Calculations on Ga2SeS [P-6m2] with PBE+D4 yield a cell volume per atom of 22.8 A^3/atom. Calculations on CdZn5O6 [P3m1] with r²SCAN+rVV10 yield a cell volume per atom of 12.3 A^3/atom. Calculations on diamond cubic silicon with SCAN yield a cell volume per atom of 20.1 A^3/atom. Experiment gives it a volume of 20.02 Å³/atom (298 K, diffraction). With PET-MAD-S 1.6 (machine-learned potential), we obtain for Zr3NbN4 [Cmmm] a cell volume per atom of 11.8 A^3/atom. With DFT (PBE), we obtain for ScInAlN3 [P3m1] a cell volume per atom of 11.0 A^3/atom. With DFT (PBE), we obtain for LiZnSn2 [P-3m1] a cell volume per atom of 22.7 A^3/atom. Calculations on B5P3As2 [R3m] (under biaxial strain of +2% in the (0001) plane) with GFN1-xTB (tight binding) yield a cell volume per atom of 12.8 A^3/atom. With DFT (PBEsol), we obtain for WMo2 [C2/m] (under biaxial strain of +1% in the (001) plane) a cell volume per atom of 15.6 A^3/atom. Calculations on B2 nickel monosilicide [Pm-3m] with PET-OMat-S (machine-learned potential) yield a cell volume per atom of 11.2 A^3/atom. In experiments on NiSi (Pnma), the volume is 12.10 Å³/atom (diffraction). Calculations on InGaN2 [P-4m2] with GFN1-xTB (tight binding) yield a cell volume per atom of 14.8 A^3/atom. With DFT (PBE), we obtain for KSn4P3O12 [R3c] (under biaxial strain of +1.2% in the (0001) plane) a cell volume per atom of 18.9 A^3/atom. Experiment gives unstrained KSn4P3O12 (R3c) a volume of 16.74 Å³/atom (293 K, diffraction). With SevenNet-0+D3(BJ) (machine-learned potential), we obtain for Cd2ZnTe3 [I-4m2] a cell volume per atom of 32.4 A^3/atom. Calculations on InS [C2/m] with PBE+D3(BJ) yield a cell volume per atom of 22.9 A^3/atom. In experiments on InS (Pnnm), the volume is 23.29 Å³/atom (diffraction). Calculations on SnSi4C5 [R3m] with SevenNet-l3i5+D3(BJ) (machine-learned potential) yield a cell volume per atom of 11.4 A^3/atom. Calculations on HfZr3O8 [Pm-3m] with DFT (PBEsol) yield a cell volume per atom of 10.8 A^3/atom. Calculations on HfGeTi2O8 [P2] (under biaxial strain of +2.4% in the (001) plane) with DFT (r2SCAN) yield a cell volume per atom of 12.0 A^3/atom.